Computed values

PbSnPSb (space group #160); PBE+D3(BJ); ΔHf 0.15 eV per atom
Nb₃AsP₂ (space group #8), Cm-ordered, unlike-pair fraction 50%; PBEsol; energy relative to the Cm ordering with 25% unlike pairs 3.248 meV/atom
ZrCo2Sn (space group Fm-3m), on the lattice of TiCo2Sn; r2SCAN; compression modulus 249 GPa
AlV₃O₆ (space group #146), under uniaxial strain of +2.4% in the [0001] direction, other dimensions fixed; PBE; theoretical band gap Eg 0.00 eV
NiAs-type TiS; r2SCAN; near-Fermi-level density of states (DOS, window half-width ≈ 0.2 eV) 0.532 states/eV per atom; average vF 2.699 10⁵ m/s
Hf₄C₃N (space group #221), under biaxial strain of +2.4% in the (001) plane, other dimensions fixed; PBE; near-Fermi-level density of states (DOS, window half-width ≈ 0.2 eV) 0.182 states/eV per atom; E_strain 25.83 meV/atom; direction-averaged in-plane stress σip (positive for tension) 13.28 GPa
SiGe3 (space group P-4m2), -3% biaxial strain in the (001) plane; GW (G0W0 from PBE); theoretical band gap Eg 0.49 eV
KBiZr₂O₆ (space group #38); r2SCAN (remark: doubtful: it includes the strain energy of another functional's geometry); ΔHf -2.88 eV per atom
Cs₂LiInCl₆ (space group #225), 1.5 GPa; r²SCAN+SOC; average volume per atom 26.2 Å^3/atom [measured: Cs2LiInCl6 (R-3m) at ambient pressure: volume 28.02 Å³/atom (diffraction)]
CsCl-type RbI (space group #221); PBEsol (remark: without LO-TO splitting); highest Γ-point phonon frequency 62 cm-1 [measured: RbI (Fm-3m): highest zone-centre phonon 76 cm⁻¹ (film, far-infrared transmission)]
ordered AlTe₀.₅Se₀.₅ (space group #160); PET-MAD-S 1.6+D3(BJ) (machine-learned potential); c44 8.60 GPa
tetragonal SrSnO₃ (space group #140); SevenNet-l3i5 (machine-learned potential); ΔE relative to Pnma 11.18 meV/atom
PbTi₂SiO₆ (space group #123); r2SCAN; ΔHf -2.20 eV per atom
NiAl (space group #166), under biaxial strain of +4.5% in the (0001) plane; r2SCAN; near-Fermi-level density of states (DOS, window half-width ≈ 0.2 eV) 0.363 states/eV per atom; average vF 7.063 10⁵ m/s
MgZnO2 (space group R-3m), -0.8% biaxial strain in the (0001) plane; rigid-ion Morse (force field); E_strain 1.411 meV/atom; direction-averaged in-plane stress σip (positive for tension) -3.074 GPa
Sn3PtS8 (space group R-3m), +0.8% biaxial strain in the (0001) plane; PBEsol; relative change in the (0001) interplanar spacing -0.318 %
TiSiC₂ (space group #156); r2SCAN; ΔHf -0.28 eV per atom
B2NP (space group P-6m2); rev-vdW-DF2; hole eff. mass (directional harmonic avg.) 0.119 m_e; Voigt–Reuss–Hill shear modulus 45.33 GPa; Young's modulus (Voigt–Reuss–Hill average) 116.9 GPa; c11 439.2 GPa; c12 228.5 GPa; c13 3.09 GPa
CdTaO₃ (space group #221), same cell size and shape as HgTaO₃; PBE; lowest optical-branch frequency at the BZ center (negative for an imaginary mode) 51.51 cm-1
Cu₂HfVO₄ (space group #123); PET-OMat-S (machine-learned potential); average volume per atom 10.6 Å^3/atom
ordered InP₀.₂₅As₀.₇₅ (space group #121); PBE; cell length a 6.131 Å; c-axis length 12.26 Å; ρ_calc 5.153 g/cm3; avg. NN distance rNN 2.627 Å
ordered NiSi₀.₇₅Ge₀.₂₅ (space group #6), under biaxial strain of -1.5% in the (010) plane; PET-OMat-S (machine-learned potential); average volume per atom 12.4 Å^3/atom
CeCo2Ga2 (space group I4/mmm); PBEsol; ρ_calc 8.329 g/cm3; avg. NN distance rNN 2.488 Å; cell length a 4.044 Å; c-axis length 9.688 Å; average Co-site bond length (4 nearest neighbors) 2.328 Å
MgHg₂Se₃ (space group #71); PBEsol; average volume per atom 22.3 Å^3/atom